Calculated properties

According to PBEsol, Ga1 Sc3 Se4 Te2 [C2] has a cell volume per atom of 25.7 Å3/atom. At the r2SCAN level, Sr4 Te3 [R-3m] (P = 1 GPa) shows a cell volume per atom of 40.1 Å3/atom. According to SevenNet-l3i5 (machine-learned potential), Mo1 Ru3 [P6_3/mmc] has a cell volume per atom of 14.4 Å3/atom. At the LDA level, 1T-hafnium diselenide (P = 1 GPa) shows a cell volume per atom of 22.6 Å3/atom. At the HSE06 level, Ba1 Rh2 Sn1 [R-3m] shows a cell volume per atom of 24.5 Å3/atom. According to Tersoff (force field), GeSi5 [Imm2] (+3% uniaxial strain along [001]) has a cell volume per atom of 20.6 Å3/atom. At the PBEsol level, Ba1 Cs1 Hg1 Sb1 [F-43m] shows a cell volume per atom of 37.8 Å3/atom. According to HSE12, Ca1 Ga3 Mg1 [I-4m2] has a cell volume per atom of 20.9 Å3/atom. According to PBEsol, Au1 Nb1 Ta2 [P4/mmm] has a cell volume per atom of 17.4 Å3/atom. According to LDA, PbBrI [R-3m] (at 2 GPa) has a cell volume per atom of 33.1 Å3/atom. At the r2SCAN level, AgAu2TeSe3Cl [Cm] shows a cell volume per atom of 27.3 Å3/atom. According to LDA, Pb4Zn2Se3Te3 [Cm] has a cell volume per atom of 28.5 Å3/atom. At the PBEsol level, Cd1 Ge1 K2 S4 [I-4] shows a cell volume per atom of 26.4 Å3/atom. According to vdW-DF-cx, Cu1 H6 Ir1 K2 [P-3m1] (+0.5% equibiaxial strain in (0001)) has a cell volume per atom of 13.9 Å3/atom. According to PBEsol, Ta2WSiC4 [P3m1] (+1.6% biaxial strain in the (0001) plane) has a cell volume per atom of 12.9 Å3/atom. At the GFN1-xTB (tight binding) level, WS2 [R-3m] shows a cell volume per atom of 16.5 Å3/atom. Experiment gives WS2 (R3m) a volume of 17.74 Å³/atom (diffraction). According to HSE12, YLaSi2 [Amm2] has a cell volume per atom of 23.7 Å3/atom. According to N12, Ba2Ag2Se3 [C2/m] has a cell volume per atom of 27.8 Å3/atom. According to r2SCAN+rVV10, ordered Ge0.4Si0.6 [R-3m] has a cell volume per atom of 20.9 Å3/atom. At the r2SCAN level, Al1 O4 Sc1 Zn1 [R3m] (+2.4% [0001] uniaxial strain) shows a cell volume per atom of 10.9 Å3/atom. At the PET-MAD-S 1.6 (machine-learned potential) level, Ge1 P1 Ta1 [P4/nmm] shows a cell volume per atom of 15.9 Å3/atom. At the PBEsol level, ordered Hg0.25Mg0.75Te [Amm2] shows a cell volume per atom of 33.7 Å3/atom. At the MACE-MPA-0 (machine-learned potential) level, Co1 V1 [Cmmm] shows a cell volume per atom of 11.7 Å3/atom. According to r2SCAN, Ba1 I6 K2 Sn1 [R3] (+0.8% [11-20] uniaxial strain) has a cell volume per atom of 49.3 Å3/atom. According to N12, Au1 Br3 Cl1 Rb2 [Amm2] has a cell volume per atom of 37.7 Å3/atom. According to MS-B86bl, B3 C1 V6 [Amm2] has a cell volume per atom of 9.6 Å3/atom. According to HSE06, ordered Al1.5In0.5S3 [Cm] has a cell volume per atom of 25.8 Å3/atom. According to PET-MAD-S 1.6+D3(BJ) (machine-learned potential), LiAgTeBr6 [R3] has a cell volume per atom of 28.4 Å3/atom. At the optB86b-vdW level, MoWSi4 [Cmmm] shows a cell volume per atom of 13.6 Å3/atom. At the r2SCAN+rVV10 level, Ag2 Au3 Zn1 [P4/mmm] shows a cell volume per atom of 16.5 Å3/atom. At the AM05 level, Br1 Cs2 I3 Sn1 [I4mm] shows a cell volume per atom of 51.7 Å3/atom. According to r2SCAN, Au1 Ba1 Pt1 Zn2 [I4mm] has a cell volume per atom of 21.9 Å3/atom.